r2SCAN+D3(BJ) run on C4Br4S3 (P-1, triclinic), +1.5% biaxial strain parallel to (010) finished: volume per atom = 23 Å3/atom
r2SCAN+D3(BJ) run on PtS2 (R-3m, rhombohedral) finished: volume per atom = 22 Å3/atom [experiment: PtS2 (P-3m1): volume = 18.26 Å³/atom (diffraction)]
r2SCAN+D3(BJ) run on C10H10O2S2 (C2/c, monoclinic), +1.5% biaxial strain parallel to (010) finished: volume per atom = 10 Å3/atom [experiment: unstrained C10H10O2S2 (C2/c): volume = 10.54 Å³/atom (153 K, diffraction)]
PBEsol run on CdIn2GeAs4 (I-42m) finished: volume per atom = 27 Å3/atom
r2SCAN run on Ag8Ga (I4/mmm, tetragonal) finished: volume per atom = 17 Å3/atom
r2SCAN run on Cs2AlH4F (P4/mmm, tetragonal) finished: volume per atom = 20 Å3/atom
MACE-MPA-0 (machine-learned potential) run on SrSi4O9 (C2, monoclinic) finished: volume per atom = 11 Å3/atom
r2SCAN run on Ca2ScO3F (P4/nmm, tetragonal) finished: volume per atom = 14 Å3/atom
r2SCAN run on HfFe4Co (F-43m, cubic) finished: volume per atom = 13 Å3/atom
PBEsol run on AgAu3Pb (C2/c, monoclinic) finished: volume per atom = 19 Å3/atom
r2SCAN run on AlAuB4 (P6/mmm, hexagonal), under 12 GPa pressure finished: volume per atom = 9 Å3/atom
MACE-MPA-0 (machine-learned potential) run on Mn3Pt (P-4m2, tetragonal) (remark: doubtful) finished: volume per atom = 13 Å3/atom [experiment: Mn3Pt (Pm-3m): volume = 14.08 Å³/atom (diffraction)]
PBEsol run on Nb2VN3 (Cm), +1.2% uniaxial strain along [100] finished: volume per atom = 10 Å3/atom
HSE06 run on L12 TiIr3 (Pm-3m), at 4 GPa finished: volume per atom = 14 Å3/atom [experiment: TiIr3 (Pm-3m) at ambient pressure: volume = 14.21 Å³/atom (diffraction)]
MACE-MPA-0 (machine-learned potential) run on BaSr5ZrO8 (Immm, orthorhombic) finished: volume per atom = 18 Å3/atom
MACE-MPA-0 (machine-learned potential) run on Ni2Cu3Au3 (P2/m, monoclinic) finished: volume per atom = 14 Å3/atom